NaKH₂S₂ (Pccm) by PET-OMat-S (machine-learned potential) (remark: doubtful: it relaxed to a cell whose proportions differ from the given one's by over 8%) -> lowest zone-center optical phonon frequency (negative if imaginary) 73.37 cm-1
CuC₂N₂S₂ (P1̄), biaxial ε_∥ = +2%, (010) plane by PBE+D3(BJ) -> longest C–neighbour distance in the first coordination sphere 1.182 Å, out-of-plane strain ε_⊥ for the (010) orientation -0.734 %
MnVO4 (Cmmm) by SevenNet-0 (machine-learned potential) -> K_0 151 GPa
cubic SrZrO₃ by DFT-PBE -> E_form -3.26 eV atom⁻¹ [lab value: SrZrO3 (Pnma): formation enthalpy -422.6 kcal/mol, or -3.665 eV/atom (298 K)]
In₃Ga₃As₅Sb (Cm), +0.75% strain applied along the [010] axis by GFN1-xTB (tight binding) -> mean atomic volume 25.8 Å^3/atom
Ta₂NbSi₆ (C222), 5 GPa by WC -> calculated bandgap 0.00 eV
C, two-dimensional (2D) nanosheet, uniaxially strained in-plane by +2.4%, normal to a shortest lattice vector by PET-OMAD-S (machine-learned potential) -> strain energy per atom 15.23 meV per atom, 2D uniaxial stress σ (positive in tension) 7.668 N/m
ordered Ga₀.₅Sc₀.₅N (P4/mmm) by DFT-PBE -> E_form -0.87 eV atom⁻¹
ScSe (P3̄m1) by PET-MAD-S 1.6 (machine-learned potential) (remark: doubtful: it includes the strain energy of another functional's geometry) -> E_form -1.67 eV atom⁻¹
InN, (112̄0) biaxial strain, ε_∥ = +1%, ε_⊥ = 0 by PW91 -> strain energy per atom 2.572 meV per atom, average of the two in-plane principal stresses (tension taken as positive) 2.457 GPa
Hf₄AlGeC₂ (P6̄m2) by PET-OMat-S (machine-learned potential) -> C44 104.7 GPa
AgNO₂ (Imm2), +2.4% strain applied along the [100] axis by r²SCAN+D4 -> m_h* (harmonic average over directions) 1.677 m₀, strain energy per atom 0.152 meV per atom, uniaxial tensile stress (negative in compression) 0.408 GPa
Fe₃PdN (Pm3̄m), (001) biaxial strain, ε_∥ = +2.4%, ε_⊥ = 0 by DFT-PBE (remark: doubtful) -> strain energy per atom 16.90 meV per atom
NaCuBr2 (R-3m) by DFT-HSE06 -> calculated bandgap 3.05 eV
PtNiGeSi (Pmn2₁), -0.8% strain applied along the [001] axis by DFT-PBEsol -> longest Ge–neighbour distance in the first coordination sphere 2.828 Å, mean strain normal to the load axis 0.269 %
Ge2Si2C (R3m), -3% biaxial strain in the (0001) plane, other dimensions held by MACE-MPA-0 (machine-learned potential) -> strain energy per atom 17.82 meV per atom, average of the two in-plane principal stresses (tension taken as positive) -5.872 GPa
PbHgSeTe (R3m) by revTPSS -> electron effective mass 0.08 m₀
Sn2CSi5 (Cmm2), -1% uniaxial strain along [100] by PBE0 -> calculated bandgap 0.00 eV
Y2CoSn8 (P4/mmm) by SevenNet-0 (machine-learned potential) -> G_Hill 9.10 GPa, Young's modulus (Voigt–Reuss–Hill average) 26.04 GPa, C11 76.81 GPa, C12 54.23 GPa, C13 58.26 GPa, C33 74.71 GPa
LaGdCuO4 (Cmcm) by MACE-MPA-0 (machine-learned potential) -> E_form -2.78 eV atom⁻¹
InGa3Al2P6 (Pm), +0.5% uniaxial strain along [010] by DFT-r2SCAN -> calculated bandgap 1.82 eV
B1 ZnO by SCAN (remark: doubtful: it includes the strain energy of another functional's geometry) -> E_form -1.54 eV atom⁻¹ [lab value: ZnO (P63mc): formation enthalpy -348.28 kJ/mol (298.15 K)]
ZrGeO₄ (P2₁/m), 6 GPa by MACE-MPA-0 (machine-learned potential) -> mean atomic volume 11.2 Å^3/atom [lab value: ZrGeO4 (I41/a) at ambient pressure: volume 10.41 Å³/atom (diffraction)]
Sn₃MgO₄, two-dimensional (2D) nanosheet, ε_biax = +0.75% in plane by DFT-HSE06 (remark: doubtful) -> ionization energy 5.27 eV
Zr₃AlC₂ MAX phase by DFT-PBE -> mean atomic volume 16.0 Å^3/atom
KAuS (Cmcm), -2.4% strain applied along the [001] axis by AM05 -> mean atomic volume 28.4 Å^3/atom [lab value: unstrained KAuS (Cmcm): volume 26.89 Å³/atom (diffraction)]
ordered Cd₀.₅Hg₀.₅Se (P4̄m2) by Stillinger-Weber (force field) -> mean atomic volume 27.9 Å^3/atom
Mn₂Sb (P6̄2m) by DFT-PBE -> total magnetic moment per atom 1.79 μB per atom [lab value: Mn2Sb (P4/nmm): saturation moment per atom 0.633 μB]
NiS3 (Pmmm) by DFT-PBEsol -> calculated bandgap 0.00 eV
AgCuSn₂ (P3̄m1) by DFT-PBE -> mean atomic volume 21.9 Å^3/atom
Li₂LaIn (Fm3̄m), same cell size and shape as Li₂MgIn by PBEsol+D3(BJ) -> calculated bandgap 0.00 eV
TiSn3O8 (C222) by DFT-r2SCAN (remark: doubtful: it includes the strain energy of another functional's geometry) -> E_form -2.21 eV atom⁻¹